Computed values

When a 2D sheet of ordered W0.5Mo0.5S2 (+4% biaxial strain in its plane) is calculated with GFN1-xTB (tight binding), the calculated band-gap energy is 0.94 eV.
When β-Li3AsO4 is calculated with LDA, the calculated band-gap energy is 4.38 eV.
When Hg3P2 (space group Pn-3m, No. 224) (on the lattice of Hg3As2) is calculated with GGA-PBE, the calculated band-gap energy is 0.00 eV.
We ran HSE06@PBE on GaAlO3 (space group Pmn21) (+1% biaxial strain in the (001) plane, other dimensions held) and found that its calculated band-gap energy is 4.31 eV. In the lab, GaAlO3 (alloy, R-3c) shows a band gap of 6.45 eV (film, XPS energy-loss onset).
When alpha-SnCN2H5I3 (space group Amm2) (+1.5% uniaxial strain along [010]) is calculated with HSE06@PBE, the calculated band-gap energy is 1.21 eV.
When Ga2B3N4As (space group R3m, No. 160) (+2.4% biaxial strain in the (0001) plane, other dimensions held) is calculated with GGA-PBE, the calculated band-gap energy is 0.00 eV.
We ran r²SCAN on Hg4SnSeTe4 (space group R3m, No. 160) and found that its calculated band-gap energy is 0.00 eV.
We ran PBE+D3(BJ) on TiSSe (space group P-6m2, No. 187) (on the lattice of MoSSe) and found that its calculated band-gap energy is 0.00 eV.
We ran LDA on orthorhombic ZnSb (space group Pbca) (at 4 GPa) and found that its calculated band-gap energy is 0.17 eV. In the lab, ZnSb (orthorhombic Pbca) at ambient pressure shows a band gap of 0.53 eV.
We ran PBE0@PBE on LiCl (space group P63mc, No. 186) and found that its calculated band-gap energy is 7.96 eV. Measurements on LiCl (Fm-3m) find an optical gap of 8.6 eV (lowest absorption peak).
When MgCdZnO3 (space group P3m1, No. 156) (-2% biaxial strain in the (11-20) plane) is calculated with GGA-PBEsol (remark: doubtful), the calculated band-gap energy is 1.10 eV.
We ran HSE06@PBE on ordered Hf0.75Zr0.25O2 (space group P2/m, No. 10) and found that its calculated band-gap energy is 5.71 eV.
We ran GGA-PBEsol on BaPbZr2O6 (space group I-42m) and found that its calculated band-gap energy is 3.29 eV.
When BaSrTi2O6 (space group R3m, No. 160) (-1% biaxial strain in the (0001) plane) is calculated with r2SCANh, the calculated band-gap energy is 3.29 eV. Experiment gives BaSrTi2O6 (alloy, Pm-3m) a band gap of 3.46 eV (film, optical absorption edge).
We ran PBE0@PBE on ordered WSe1.5Te0.5 (space group P3m1, No. 156) (at 2 GPa) and found that its calculated band-gap energy is 1.76 eV.
When LaHfNO2 (space group Pmma, No. 51) (at 9 GPa) is calculated with PBE0@PBE, the calculated band-gap energy is 3.20 eV. In experiments on LaHfNO2 (Pnma) at ambient pressure, the band gap is 3.35 eV.
When Na2La2Si3O10 (space group I4/mmm) (-0.8% biaxial strain in the (001) plane) is calculated with B3LYP, the calculated band-gap energy is 4.70 eV.
When Sn3S2Se4 (space group R3) (at 0.5 GPa) is calculated with HSE06@PBE, the calculated band-gap energy is 1.17 eV.
When Co2Pt2SiGe (space group P-6m2, No. 187) is calculated with GGA-PBE, the calculated band-gap energy is 0.00 eV.
We ran GGA-PBEsol on TaWS2Se2 (space group P-6m2, No. 187) (+1.6% uniaxial strain along [11-20]) and found that its calculated band-gap energy is 0.00 eV.
We ran r²SCAN on InPbTe (space group R-3m, No. 166) (at 4.5 GPa) and found that its calculated band-gap energy is 0.00 eV.
We ran PBEsol+D3(BJ) on Au3CuSn4 (space group P2/m, No. 10) (+3% uniaxial strain along [001], other dimensions held) and found that its calculated band-gap energy is 0.00 eV.
We ran PBE0 on H (space group Cmce) and found that its calculated band-gap energy is 11.52 eV. Measurements on H2 (solid, P63/mmc) find an optical gap of 11.1 eV (solid hydrogen, absorption edge, approximate).
When tetragonal perovskite BaTiO3 (+1.6% biaxial strain in the (110) plane, other dimensions held) is calculated with LDA, the calculated band-gap energy is 1.79 eV. In the lab, BaTiO3 (P4mm) shows a band gap of 3.2 eV (undoped).